{"compound": "C24H22N2O4", "space_group": "P-1", "method": "r2SCAN+D3(BJ)", "remark": "doubtful: two programs disagree under rVV10", "cell volume per atom [A^3/atom]": 9, "experiment": "volume = 9.49 Å³/atom (293 K, diffraction)"}
{"compound": "MnHg3Se4", "space_group": "P-43m", "system": "spins alternating (111) planes", "method": "HSE", "magnetic moment per atom [μ_B/atom]": 0.0}
{"compound": "Na3BrI2", "space_group": "Cc", "method": "HSE", "remark": "doubtful: it includes the strain energy of another functional's geometry", "energy per atom referenced to the Imm2 atomic arrangement [meV per atom]": -0.600}
{"compound": "BiTlF6", "space_group": "Fm-3m", "system": "+2.4% uniaxial strain along [001], other dimensions held", "method": "r²SCAN", "hole effective mass (harmonic mean over directions) [m_e]": 0.751, "strain energy [meV per atom]": 5.828, "applied uniaxial stress (σ > 0 for tension) [GPa]": 3.958}
{"compound": "AmBr2 (americium bromide)", "space_group": "#14", "method": "HSE", "largest atomic spin magnetic moment [μ_B]": 6.916}
{"compound": "TiAgCo2 intermetallic", "space_group": "#123", "method": "GGA-PBEsol", "cell volume per atom [A^3/atom]": 13}
{"compound": "MnAu2Ag6", "space_group": "P-1", "system": "-1% uniaxial strain along [100]", "method": "r²SCAN", "D(E) averaged from about 0.2 eV below to about 0.2 eV above E_F [states/eV per atom]": 0.305, "near-E_F spin polarization [%]": -13.58, "largest atomic spin magnetic moment [μ_B]": 4.133}
{"compound": "CFN", "space_group": "#59", "method": "HSE06+BSE", "binding energy E_bind of the lowest momentum-direct exciton [eV]": 3.718, "lowest bright exciton energy [eV]": 3.966, "index of refraction n at a wavelength of 589 nm accounting for electron-hole attraction": 1.495}
{"compound": "Mo2ZnN (molybdenum zinc nitride)", "space_group": "#194", "method": "LAK", "remark": "doubtful: it includes the strain energy of another functional's geometry", "E_f [eV atom⁻¹]": -0.1}
{"compound": "Cu4Ag3In3Sn2 intermetallic", "space_group": "#160", "method": "GGA-PBEsol", "cell volume per atom [A^3/atom]": 19}
{"compound": "Mg2Sc6O", "space_group": "Fm-3m", "system": "at 1.5 GPa", "method": "PET-OMAD-S (machine-learned potential)", "cell volume per atom [A^3/atom]": 20}
{"compound": "HfSnPt2S8 (hafnium tin platinum sulfide)", "space_group": "#10", "system": "same cell size and shape as HfSnPt2Se8", "method": "r2SCAN+rVV10", "calculated minimum direct energy gap [eV]": 1.206}
{"compound": "Pd2AgCu2In", "space_group": "P-6m2", "system": "at 12 GPa", "method": "r²SCAN", "lattice parameter a [Å]": 4.277, "c lattice constant [Å]": 5.360, "crystallographic density D_x [g cm⁻³]": 11.00, "mean nearest-neighbour distance [Å]": 2.539, "minimum first-shell coordination distance d_min of In [Å]": 2.469, "distance from indium to the furthest atom in its first coordination sphere [Å]": 2.810}
{"compound": "FeHgC4N4S4", "space_group": "#82", "method": "GGA-PBEsol", "D(E) averaged from about 0.4 eV below to about 0.4 eV above E_F [states/eV per atom]": 0.197, "near-E_F spin polarization [%]": -99.98, "largest atomic spin magnetic moment [μ_B]": 3.324}
{"compound": "Co5AlCu intermetallic", "space_group": "#107", "system": "under biaxial strain of +0.8% in the (001) plane", "method": "EAM (force field)", "remark": "doubtful: it relaxed to a cell whose proportions differ from the given one's by over 8%", "strain energy [meV per atom]": 0.429, "mean in-plane stress (negative in compression) [GPa]": 0.690}
{"compound": "rutile NbO2", "method": "GGA-PBEsol", "B_0 [GPa]": 254, "experiment": "NbO2 (I41/a): bulk modulus = 235 GPa"}